calcium indium tin oxide CaIn₂SnO₆ (R3, no. 146), pressure: 9 GPa by hybrid DFT (HSE06) => theoretical band gap 3.74 eV
TaRhSn intermetallic (F4̄3m, no. 216) by DFT (PBEsol) => bulk modulus 183 GPa
K₄HClBr₂ (P2/m, no. 10), under biaxial strain of +2.25% in the (001) plane, other dimensions fixed by DFT (r2SCAN) => mean distance to the nearest neighbour 3.165 Å, shortest distance from Cl to its first shell of neighbours 3.176 Å, longest distance from Cl to its first shell of neighbours 3.176 Å
W₃Zn₂CdAl₆ intermetallic (Fmmm, no. 69) by DFT (PBEsol) => volume 15.0 Å³ per atom
Mg₂TiZn₆ intermetallic (P6/mmm, no. 191) by DFT (PBEsol) => bulk modulus 83 GPa
sodium indium sulfide NaInS₂ (I4̄2d, no. 122) by DFT (r2SCAN) => hole mass (harmonic mean over directions) 0.718 m_e
Ag2InAlSeS3 (P1) by PET-OMat-S (machine-learned potential) => formation energy -0.59 eV per atom
rhombohedral GaLaO₃ by DFT (r2SCAN) => volume 11.8 Å³ per atom; vs experimental value: volume 11.91 Å³/atom (diffraction)
barium palladium germanide BaPdGe₃ (I4mm, no. 107), -1% [110] uniaxial strain by SevenNet-l3i5 (machine-learned potential) => lowest optical phonon at the zone centre (negative if imaginary) 61.96 cm⁻¹
rhenium molybdenum boride ReMoB₂ (Amm2, no. 38) by r²SCAN+rVV10 => volume 10.1 Å³ per atom
tetragonal scheelite VBiO₄, -1% [001] uniaxial strain by DFT (LDA) => volume 12.4 Å³ per atom; vs experimental value: unstrained VBiO4 (Pbcn): volume 13.51 Å³/atom (diffraction)
barium magnesium oxide BaMgO₂ (P3₁21, no. 152) by vdW-DF3-opt1 => lowest optical phonon at the zone centre (negative if imaginary) 84.21 cm⁻¹
lead oxide PbO₂ (I4₁/amd, no. 141) by MS1 => volume 16.5 Å³ per atom; vs experimental value: PbO2 (P42/mnm): volume 13.87 Å³/atom (diffraction)
cesium potassium cadmium arsenide CsKCd₂As₂ (C2/m, no. 12) by DFT (PBEsol) => highest zone-centre vibration of the computed cell 202.6 cm⁻¹
BaGaAlSe4 (P4/nbm), +0.75% biaxial strain in the (001) plane by DFT (PBEsol) => lowest optical phonon at the zone centre (negative if imaginary) 32.71 cm⁻¹
HfRuI4Br2 (C2/m) by HSE06+D3 (remark: doubtful: the cell and its end members may not have kept one structure) => energy of mixing from HfRuI6 and HfRuBr6 in the P-31m structure 0.746 meV/atom